When Se2W (P63/mmc) is measured, the band gap is 1.2 eV (indirect). With r2SCAN+D4, we obtain for 2H-Se$_2$W in P6$_3$/mmc a calculated band gap of 1.49 eV.

With r2SCAN+U, we obtain for Cl$_6$Cs$_2$HgMn in Fm-3m a largest atomic moment of 4.47 μB, a magnetisation of 0.00 T and a lead of parallel spins over the best other order of -20 meV per magnetic atom.

When Cu2GeSe3 (Imm2) is measured, the band gap is 0.78 eV and the density is 5.65 g/cm³. With DFT-HSE06, we obtain for orthorhombic Cu2GeSe3 in Imm2 a calculated least direct gap of 0.15 eV, a density of 5.52 g/cm³ and an energy above competing phases of 5 meV/atom.

Calculations on CoBe3 in Pm-3n with DFT-r2SCAN yield a volume of 8.4 Å³ per atom.

With DFT-r2SCAN, we obtain for CuF$_7$HgNa$_2$ in Imma a largest atomic moment of 1.17 μB, a magnetisation of 0.00 T and a lead of parallel spins over the best other order of -120 meV per magnetic atom.

Calculations on α-As2Te3 in C2/m with r2SCAN+rVV10 yield a magnetic moment of 0.00 μB per atom.

Calculations on VNiSi in Pnma (no spin) with DFT-r2SCAN yield a formation energy of -0.60 eV per atom.

Calculations on Cr3Si-type SiTa$_3$ with DFT-r2SCAN yield a volume of 16.6 Å³ per atom.

Calculations on ClMg$_2$N in P3m1 with DFT-HSE06 yield a calculated least direct gap of 3.01 eV.

Calculations on Ba$_2$FeMn$_3$Sb$_4$ in Cmme with DFT-r2SCAN yield a density of 5.90 g/cm³, an energy above competing phases of 59 meV/atom and a cohesive energy of 3.50 eV/atom.

Calculations on AlGaLi$_2$O$_4$ in C2/m with DFT-HSE06 yield a calculated band gap of 6.73 eV.

Calculations on AlGeH$_2$Ti$_6$ in Fm-3m with DFT-r2SCAN (remark: the magnetic order is undecided) yield a magnetic moment of 0.00 μB per atom.

Calculations on YNb3N4 in R-3m with DFT-r2SCAN yield a density of 7.67 g/cm³, an energy above competing phases of 165 meV/atom, a cohesive energy of 6.65 eV/atom and a states at Fermi level of 0.36 per eV per atom.

Calculations on CuInMg$_2$Se$_4$ in Pmn2$_1$ with DFT-r2SCAN yield a density of 4.42 g/cm³, an energy above competing phases of 21 meV/atom and a cohesive energy of 3.47 eV/atom.

With DFT-r2SCAN, we obtain for LaCeIr4 in R-3m a volume of 18.7 Å³ per atom.

When Be22Mo (Fd-3m) is measured, the band gap is 0 eV (cubic, like Be22Re, a metal, no gap). Calculations on Be$_{22}$Mo in Fd-3m (compare: mixture) with DFT (LDA) yield a calculated band gap in LDA of 0.00 eV.